First-principles data

When YGe<sub>2</sub> (Cmcm, orthorhombic) is calculated with r²SCAN, the density is 6.03 g/cm³, the energy above competing phases is 33 meV/atom, the cohesive energy is 4.61 eV/atom and the states at Fermi level is 0.43 per eV per atom. We ran r2SCAN0 on Rb<sub>4</sub>Re<sub>2</sub>O<sub>9</sub> (C2/c, monoclinic) and found that its electronic permittivity is 2.66, its lowest optical vibration at Γ is 28 cm⁻¹ and its highest vibration at Γ, with the longitudinal shift is 982 cm⁻¹. We ran GGA-PBEsol on Ni<sub>3</sub>Be<sub>2</sub>Si<sub>4</sub> (Imm2, orthorhombic) and found that its logarithmic mean energy of the phonons that couple is 21.4 meV, its London penetration depth without defects is 37 nm, its coherence length without defects is 165 nm, its spread of the superconducting gap over the Fermi surface is 34 % and its product of λ and the phonons' mean square energy is 577 meV². We ran r²SCAN on BaCu3S3 (Pm-3n) and found that its shear modulus is 11 GPa and its Young's modulus is 31 GPa. When MgRh<sub>2</sub>TiO<sub>6</sub> (R3, rhombohedral) (temperature: 300) is calculated with Boltzmann equation in PET-MAD, on a structure that the potential relaxed and DFT didn't, the share of the lattice thermal conductivity that is tunnelling between modes at 300 K by the Boltzmann equation in a learned potential is 1.27 %, the share of the heat-carrying phonons' scattering that is by four-phonon collisions at 300 K by the Boltzmann equation in a learned potential is 2.9 %, the free path beyond which half of the heat is carried at 300 K by the Boltzmann equation in a learned potential is 59.7 nm, the lattice thermal conductivity along a at 300 K by the Boltzmann equation in a learned potential is 17.29 W/(m K), the lattice thermal conductivity along b at 300 K by the Boltzmann equation in a learned potential is 17.29 W/(m K) and the lattice thermal conductivity along c at 300 K by the Boltzmann equation in a learned potential is 18.56 W/(m K). When ThB<sub>2</sub>N (R-3m, rhombohedral) is calculated with GGA-PBEsol, the net moment is 0.00 μB per atom. When CdIn<sub>2</sub>Cl<sub>6</sub> (P312, trigonal) is calculated with r2SCAN+rVV10, the shear modulus is 7 GPa and the Young's modulus is 18 GPa. When nickeline (NiAs) is calculated with r²SCAN, the root-mean-square Fermi velocity is 7.31 10⁵ m/s, the plasma frequency along a is 6.54 eV, the plasma frequency along b is 6.54 eV and the plasma frequency along c is 6.99 eV. We ran Boltzmann equation in r2SCAN on CsSrAsO<sub>3</sub> (P2<sub>1</sub>3, cubic) (temperature: 300) and found that its mean lattice thermal conductivity in r2SCAN at 300 K is 0.65 W/(m K), its lattice thermal conductivity in its worst direction at 300 K by the Boltzmann equation in r2SCAN is 0.65 W/(m K), its ratio of the best direction's lattice thermal conductivity to the worst's at 300 K by the Boltzmann equation in r2SCAN is 1.00, its mean width of the phonons, as a share of their frequency, at 300 K by the Boltzmann equation in r2SCAN is 5.25 % and its share of the lattice thermal conductivity that is tunnelling between modes at 300 K by the Boltzmann equation in r2SCAN is 27.90 %. When Li<sub>3</sub>Sr<sub>2</sub>InO<sub>4</sub> (R3m, rhombohedral) is calculated with HSE, the calculated least direct gap is 2.19 eV. When InGa2N3 (Cc) is calculated with r2SCANh, the electronic permittivity is 5.75, the lowest optical vibration at Γ is 112 cm⁻¹ and the highest vibration at Γ, with the longitudinal shift is 725 cm⁻¹. When InGa2N3 (alloy, P63mc) is measured, the electronic permittivity is 5.48 (film, NIR-UV spectroscopic ellipsometry). We ran r²SCAN on NbCu<sub>3</sub> (Cmcm, orthorhombic) and found that its energy of formation is 0.02 eV per atom. We ran r²SCAN on MgTi<sub>2</sub>WN<sub>4</sub> (P6<sub>3</sub>/mmc, hexagonal) and found that its net moment is 0.00 μB per atom. When Li<sub>4</sub>ZnP<sub>2</sub> (I2<sub>1</sub>2<sub>1</sub>2<sub>1</sub>, orthorhombic) is calculated with r2SCAN+rVV10, the bulk modulus is 52 GPa. We ran HSE on Tl2HgS4 (I-42d) and found that its calculated band gap is 1.05 eV. We ran r²SCAN on Ca2Mg(CO3)3 (P31c) and found that its bulk modulus is 92 GPa. When Sr<sub>2</sub>Bi<sub>2</sub>ZnTi<sub>3</sub>O<sub>12</sub>(110) (Cm, monoclinic) is calculated with r²SCAN (remark: may be polar), the surface energy is 1.17 J/m². When TbNi4P2 (P42/mnm) is calculated with r²SCAN, the energy of formation is -0.86 eV per atom. We ran r²SCAN on rock-salt GeS (Fm-3m, cubic) and found that its bulk modulus is 68 GPa. In the lab, GeS (alpha-SnS type, Pnma) shows a bulk modulus of 40.7 GPa. We ran r2SCAN+rVV10 on KNbSe2 (P63/mmc) and found that its density is 5.33 g/cm³, its energy above competing phases is 7 meV/atom and its cohesive energy is 4.47 eV/atom. When YSc<sub>6</sub>Se<sub>8</sub> (P6<sub>3</sub>mc, hexagonal) is calculated with r²SCAN, the density is 4.94 g/cm³, the energy above competing phases is 12 meV/atom, the cohesive energy is 5.17 eV/atom and the states at Fermi level is 0.35 per eV per atom. When YTaNb2O6 (C2221) is calculated with r²SCAN, the volume is 12.7 Å³ per atom. We ran r2SCAN+U on Mg2FeGaAl2O8 (C2221) and found that its density is 4.32 g/cm³ and its energy above competing phases is 9 meV/atom. We ran r2SCAN with independent particles and r2SCANh's gap on CaTi<sub>2</sub>O<sub>5</sub> (Pbam, orthorhombic) (gap: own, wavelength: 589, thickness: 500) and found that its spread of the onset of absorption between polarisations is 0.41 eV, its absorption coefficient at 589 nm is 0.00 per μm, its limiting solar efficiency of a film 500 nm thick is 0.0 %, its electronic permittivity by independent particles is 4.63 and its Abbe number is 22.2. When Mg<sub>2</sub>In(10-10) (P-62m, hexagonal) is calculated with r²SCAN, the surface energy is 0.66 J/m². When Y<sub>3</sub>Sb<sub>2</sub>Te (Immm, orthorhombic) (spin-orbit: if heavy) is calculated with the Boltzmann equation for a metal (r2SCAN, scaled by Ziman's formula, with PBEsol's spin-orbit correction), the phonon-limited resistivity at 77 K by Ziman's formula in r2SCAN, with any correction for spin-orbit coupling is 3.45 μΩ cm. We ran HSE on ZnMnS<sub>2</sub> (P-4m2, tetragonal) and found that its calculated band gap is 3.60 eV. We ran r²SCAN on LaPtTaO<sub>6</sub> (P312, trigonal) and found that its net moment is 0.00 μB per atom. We ran rev-vdW-DF2 on ZrMo<sub>6</sub>O<sub>20</sub> (P-1, triclinic) and found that its energy of formation is -2.20 eV per atom. When La2RhIrB2 (P21) is calculated with r²SCAN, the resistivity at 300 K is 96.9 μΩ cm. When ordered Cd<sub>0.5</sub>Zn<sub>0.5</sub>Sb (Pca2<sub>1</sub>, orthorhombic) is calculated with Boltzmann equation in r2SCAN, the mean lattice thermal conductivity at 300 K by the Boltzmann equation in r2SCAN is 1.43 W/(m K), the lattice thermal conductivity in its worst direction at 300 K by the Boltzmann equation in r2SCAN is 1.29 W/(m K), the ratio of the best direction's lattice thermal conductivity to the worst's at 300 K by the Boltzmann equation in r2SCAN is 1.18, the mean width of the phonons, as a share of their frequency, at 300 K by the Boltzmann equation in r2SCAN is 4.47 % and the share of the lattice thermal conductivity that is tunnelling between modes at 300 K by the Boltzmann equation in r2SCAN is 9.43 %. We ran Boltzmann transport with scattering in proportion to the density of states (r2SCAN's bands fitted to HSE06's, with spin-orbit coupling) on Hg<sub>2</sub>W<sub>3</sub>MoSe<sub>6</sub>S<sub>2</sub> (P-3m1, trigonal) (temperature: 600, bands: hse06) and found that its Seebeck coefficient without doping at 600 K, with scattering in proportion to the density of states is 298 μV/K.